Au2B3 (space group P63/mmc)
functional: GGA-PBE
calculated density: 11.63 g/cm³
mean nearest-neighbor separation: 2.079 Å
cell parameter a: 3.038 Å
average distance from the Au site to its 7 nearest neighbors: 2.560 Å

potassium niobium chloride KNbCl6 (space group F-43m)
functional: PBE+D3(BJ)
calculated density: 2.426 g/cm³
mean nearest-neighbor separation: 2.504 Å
cell parameter a: 9.809 Å
minimum nearest-neighbour distance for Nb: 2.366 Å

Bi2OSeCl2 (space group P-4m2)
functional: GGA-PBEsol
calculated density: 7.180 g/cm³
mean nearest-neighbor separation: 2.828 Å
cell parameter a: 4.271 Å
cell length c: 7.402 Å
average distance from the Se site to its 4 nearest neighbors: 2.635 Å

ordered Zr0.5Hf0.5Si0.5Ge0.5 (space group Pmm2)
functional: GGA-PBEsol
calculated density: 8.573 g/cm³
mean nearest-neighbor separation: 2.716 Å
cell parameter a: 3.904 Å
lattice parameter b: 7.548 Å
cell length c: 4.870 Å
average distance from the Hf site to its 12 nearest neighbors: 2.969 Å

BaAlAsO3F2 (space group P-62c)
functional: GGA-PBEsol
calculated density: 4.805 g/cm³
mean nearest-neighbor separation: 1.969 Å
cell parameter a: 5.577 Å
cell length c: 8.345 Å
average distance from the As site to its 3 nearest neighbors: 1.990 Å

scandium gallium nitride ScGa5N6 (space group Cm)
functional: GGA-PBE
calculated density: 5.398 g/cm³
mean nearest-neighbor separation: 1.975 Å
cell parameter a: 11.99 Å
lattice parameter b: 3.269 Å
cell length c: 7.752 Å
∠(a, c) of the conventional cell: 104.8 degrees

iron boride FeB (space group Cmcm)
functional: GGA-PBE
calculated density: 6.905 g/cm³
mean nearest-neighbor separation: 1.970 Å
cell parameter a: 2.896 Å
lattice parameter b: 7.523 Å
cell length c: 2.943 Å
average distance from the Fe site to its 7 nearest neighbors: 2.147 Å
measured: a = 2.951, b = 7.564, c = 2.953 Å (powder, X-ray diffraction, on the paper's own axes); FeB (Pnma): density = 6.75 g/cm³

MnAg intermetallic (space group R-3m)
functional: GGA-PBEsol
remark: not the ground state
calculated density: 8.748 g/cm³
mean nearest-neighbor separation: 2.783 Å
cell parameter a: 2.808 Å
cell length c: 13.57 Å
average distance from the Ag site to its 12 nearest neighbors: 2.796 Å

lanthanum ruthenium aluminum oxide La2RuAlO6 (space group P4/mmm)
functional: GGA-PBE
calculated density: 7.034 g/cm³
mean nearest-neighbor separation: 2.079 Å
cell parameter a: 3.900 Å
cell length c: 7.789 Å
average distance from the Ru site to its 6 nearest neighbors: 1.979 Å

CsO3Cl (space group P21/m)
functional: GGA-PBEsol
calculated density: 3.259 g/cm³
mean nearest-neighbor separation: 1.823 Å
cell parameter a: 5.174 Å
lattice parameter b: 5.972 Å
cell length c: 7.527 Å
∠(a, c) of the conventional cell: 108.5 degrees
measured: CsO3Cl (hexagonal, R3m): density = 3.57 g/cm³ (298 K)

GaAl3As3Bi (space group R3m)
functional: r²SCAN
calculated density: 4.860 g/cm³
mean nearest-neighbor separation: 2.489 Å
cell parameter a: 4.127 Å
cell length c: 40.61 Å
average distance from the Bi site to its 4 nearest neighbors: 2.658 Å

GeHf5N8 (space group F-43m)
functional: GGA-PBEsol
calculated density: 10.13 g/cm³
mean nearest-neighbor separation: 2.045 Å
cell parameter a: 8.904 Å
average distance from the Hf site to its first coordination shell: 2.166 Å

Pt7Rh3 intermetallic (space group P3m1)
functional: GGA-PBEsol
calculated density: 18.95 g/cm³
mean nearest-neighbor separation: 2.700 Å
cell parameter a: 2.716 Å
cell length c: 22.96 Å
average distance from the Pt site to its 12 nearest neighbors: 2.764 Å

ordered Mg0.5Cd0.5Te (space group R3m)
functional: PBE+D3(BJ)
calculated density: 4.764 g/cm³
mean nearest-neighbor separation: 2.782 Å
cell parameter a: 4.489 Å
cell length c: 23.48 Å
average distance from the Mg site to its 4 nearest neighbors: 2.893 Å

Co2Ag (space group P4/mmm)
functional: GGA-PBEsol
calculated density: 7.800 g/cm³
mean nearest-neighbor separation: 2.509 Å
cell parameter a: 4.271 Å
cell length c: 2.635 Å
average distance from the Ag site to its 10 nearest neighbors: 2.534 Å

tungsten rhenium oxide WReO6 (space group P4/mmm)
functional: GGA-PBE
calculated density: 6.975 g/cm³
mean nearest-neighbor separation: 1.897 Å
cell parameter a: 5.395 Å
cell length c: 3.812 Å
average distance from the Re site to its 5 nearest neighbors: 1.895 Å